- Pb2HfTiO6 [I4/m]: MS2 (remark: doubtful) mh* (harmonic average over directions) 0.672 m0
- orthorhombic CuSe2(100) slab, 10.1 Å thick layer: r2SCAN E_vac − EF 5.20 eV
- NbTiHfN3(110) slab [I4mm, #107], 8.7 Å thick layer: PBEsol calculated bandgap energy 0.00 eV
- AlAs(110) slab, 4.1 Å thick layer: PBE+D3(BJ) E_surf 0.80 J m⁻²
- In4AlAsSb4 [Cm]: r2SCAN a-axis length 7.824 Å, lattice parameter b 4.527 Å, c-axis lattice parameter 18.66 Å
- ordered In0.5Ga0.5Se0.5Te0.5 [P-6m2, #187]: LAK calculated widest DOS gap near the Fermi level EF 0.920 eV, calculated E_gap (HOMO-LUMO) 0.920 eV
- scheelite-type ZnCaF4(001) slab, 8.4 Å thick layer: PBE E_surf 0.40 J m⁻²
- MoGeSi(100) slab [Pmn2_1, #31], 6.7 Å thick layer: MACE-MPA-0 (machine-learned potential) E_surf 2.08 J m⁻²
- 3R-MoSSe [R3m, #160], two-dimensional (2D) nanosheet, N = 3 layers: PBE+D3(BJ) average nearest-neighbor distance ⟨dNN⟩ 2.445 Å, vertical height h between the lowest and highest atoms 15.57 Å, mean interlayer d-spacing 6.164 Å
- K4Sb3 [Cmcm, #63]: PBE+D3(BJ) (remark: doubtful: it includes the strain energy of another functional's geometry) formation energy per atom -0.41 eV per atom
- Ag: WC volume per atom 16.7 Å³ per atom [experiment: volume 17.06 Å³/atom (diffraction)]
- ordered CsYHgSe1.5S1.5 [Cm, #8]: vdW-DF-cx electron band mass 0.27 m0
- In2Te5(100) slab [I4/m, #87], 4.0 Å thick layer: PET-OMat-S (machine-learned potential) E_surf 0.25 J m⁻²
- AgInSeTe [I212121], neutral In vacancy, 32-atom cell: PBE average outward movement of the atoms coordinating the defect site -0.182 Å, maximum atomic displacement in the host lattice 0.272 Å
- TaAgO3 [R-3c, #167], neutral hydrogen interstitial (H_i), 30-atom supercell, elemental reference states: PBE formation enthalpy 0.88 eV
- CrCuS2(11-20) slab [R3m, #160], 5.2 Å thick layer: PBE largest local spin magnetic moment μ_spin 3.415 Bohr magnetons
- W2Re, (001) film, about 13 Å thick ({110} on the underlying cubic axes): PBEsol E_vac − EF 5.07 eV
- Si6CGe5 [P3m1, #156], antimony substituting for germanium (SbGe) (site 1 of 5), substituted fraction x = 1/15: PBEsol (remark: doubtful: it includes the strain energy of another functional's geometry) substitution energy E_sub 0.95 eV
- Fe2BaPAs [I4mm, #107], strontium substituting for barium (SrBa), substituted fraction x = 1/5: PBEsol density of states within about 0.4 eV of the Fermi energy 0.702 states/eV per atom
- Sn3Se2S4 [P-1], sheet, 1 layer: r2SCAN+D3(BJ)-ATM calculated bandgap energy 1.57 eV
- HfZrNbN3 [I4mm]: PET-OMat-S (machine-learned potential) Hill-averaged shear modulus GH 124.5 GPa, isotropic Young's modulus in the Voigt–Reuss–Hill (VRH) scheme 322.5 GPa, C11 445.6 GPa, C12 244.2 GPa, C13 115.5 GPa, C33 516.2 GPa
- ZrSiO4(110) slab [F-43m, #216], 11.7 Å thick layer: PW91 calculated minimum direct energy gap 1.168 eV
- MgCd2ZnTe4 [Amm2], Bi substituting for Te (next to 2 Cd, 1 Mg and 1 Zn), 1 in 16: r2SCAN (remark: doubtful: the moment doesn't fit the electron count, so bands are partly filled on this k-mesh) total spin magnetic moment of the cell 0.752 Bohr magnetons, largest local spin magnetic moment μ_spin 0.135 Bohr magnetons
- BeZn4Se5 [I-4m2]: PBE (remark: without LO-TO splitting) maximum zone-center phonon frequency (no LO-TO splitting) 489 1/cm
- niningerite (MgS), neutral missing sulfur atom (VS), 32 atoms per supercell: HSE03 calculated widest DOS gap near the Fermi level EF 1.764 eV, calculated E_gap (HOMO-LUMO) 1.764 eV
- CdCs4AsP [R3m, #160]: r2SCAN calculated widest DOS gap near the Fermi level EF 0.991 eV, calculated E_gap (HOMO-LUMO) 0.991 eV
- NbScSi2(110) slab [Pmn2_1, #31], 9.8 Å thick layer: PBE E_vac − EF 4.05 eV
- Mg2CdZnO4 [P3m1], Cl substituting for O (next to 1 Mg and 3 Zn), 6.25% Cl: PBEsol a-axis length 3.356 Å, c-axis lattice parameter 11.03 Å, average nearest-neighbor distance at the 4-coordinate dopant site 2.382 Å, change in average atomic volume 4.263 %
- Ni3Fe4 [C2/m, #12]: EAM (force field) frequency of the lowest Γ-point optical mode (negative values denote imaginary frequencies) 96.35 1/cm
- AlNb2C MAX phase, neutral carbon interstitial (C_i), 32 atoms per supercell: LDA density of states within about 0.4 eV of the Fermi energy 0.385 states/eV per atom
- CdZnSe2 [P3m1], (11-20) surface, 8.1 Å film: HSE06@PBE calculated minimum direct energy gap 2.759 eV [experiment: bulk CdZnSe2 (alloy, F-43m): band gap 2.1 eV (experimental value quoted from Adachi's 2009 compilation)]
- behierite (BTaO4): SevenNet-0 (machine-learned potential) formation energy per atom -2.71 eV per atom